ordered GaP0.75As0.25 [No. 8] by PBE => a-axis length 13.04 Å, cell length b 3.936 Å, unit cell dimension c 6.812 Å, crystal density 4.308 g/cm³, average nearest-neighbour interatomic distance 2.392 Å, conventional-cell β 100.1 degrees
CeCu2Ge2 [I4/mmm], +2.25% biaxial strain in the (001) plane by PBE => volume per atom 18 A^3/atom
WMoS2Te2 [No. 187], biaxially strained by -0.8% in the (0001) plane by rVV10 => out-of-plane strain ε⊥ for the (0001) orientation 0.434 %
PbSi3C [No. 12] by PBEsol (remark: doubtful: it includes the strain energy of another functional's geometry) => formation energy from the elements 0.3 eV atom⁻¹
WSnS4 [Cmmm] by PBEsol => DOS within ~0.2 eV of EF 0.454 states/eV per atom
SrCdF4 [No. 166] by PBEsol => minimum optical phonon frequency ω_min at the Γ point (imaginary modes negative) 83.72 cm⁻¹, average high-frequency dielectric constant 2.557, orientationally averaged refractive index in the long-wavelength limit 1.599, double refraction (ne − no) -0.012
Zn2AsBr [No. 160] by LDA => volume per atom 24 A^3/atom
L10 CoPt [P4/mmm] by MACE-MPA-0 (machine-learned potential) => formation energy from the elements -0.1 eV atom⁻¹
TaWCN [No. 25] by PBEsol => DOS within ~0.2 eV of EF 0.124 states/eV per atom
K2TaNbO6 [No. 5] by r²SCAN (remark: doubtful) => CBM effective mass 2.30 m_0
CuPt-ordered In0.5Ga0.5As, biaxially strained by -1% in the (0001) plane by PBEsol => volume per atom 25 A^3/atom
In2AlP2Sb [No. 156] by PBE => a-axis length 4.250 Å, unit cell dimension c 10.52 Å, crystal density 4.444 g/cm³, average nearest-neighbour interatomic distance 2.535 Å
Cd3MnTe4 [Pmm2] by r²SCAN => CBM effective mass 0.15 m_0
Ga2Se3 [No. 167] by PBEsol+D3(BJ) => calculated electronic band gap 0.0 eV; vs observed: Ga2Se3 (phase not stated): band gap = 2.0 eV
CoNi3Si8 [No. 47], biaxially strained by -1.5% in the (001) plane by r²SCAN => volume per atom 12 A^3/atom
Ga3AlN3P [No. 156] by MACE-MPA-0 (machine-learned potential) => Voigt–Reuss–Hill shear modulus 64.66 GPa, aggregate Young's modulus Y (VRH) 163.8 GPa, C11 199.0 GPa, C12 69.46 GPa, C13 68.54 GPa, C33 244.4 GPa
TiSi [Cmmm], +4.5% biaxial strain in the (001) plane, other dimensions held by PBE (remark: without LO-TO splitting) => maximum zone-center phonon frequency (no LO-TO splitting) 305 cm⁻¹
ZrGeO4 [No. 65] by r²SCAN => calculated direct band gap 1.986 eV
Cs2Pb2Cl3Br3 [No. 115], (001)-plane biaxial strain: +3%, cell clamped out of plane by HSE06 => calculated electronic band gap 2.9 eV; vs observed: unstrained CsPbBr1.5Cl1.5 (alloy, Pnma): band gap = 2.6 eV (diffuse reflectance)
CuZnS2 [No. 115], biaxially strained by +2% in the (110) plane by SevenNet-l3i5 (machine-learned potential) => volume per atom 19 A^3/atom
B2 W0.5Mo0.5 [No. 221] by PET-OMat-S (machine-learned potential) (remark: without LO-TO splitting) => maximum zone-center phonon frequency (no LO-TO splitting) 176 cm⁻¹
gamma′-Fe4C by WC => electronic density of states at the Fermi level N(EF) 1.155 states/eV per atom, spin polarization P close to the Fermi level -80.97 %, maximum spin magnetic moment on a single atom 2.795 μB
Zr2V2WRe [No. 12] by PET-OMAD-S (machine-learned potential) => Voigt–Reuss–Hill shear modulus 45.38 GPa, aggregate Young's modulus Y (VRH) 125.5 GPa
Pt3CoB4 [No. 6] by r²SCAN (remark: doubtful: it includes the strain energy of another functional's geometry) => formation energy from the elements 0.0 eV atom⁻¹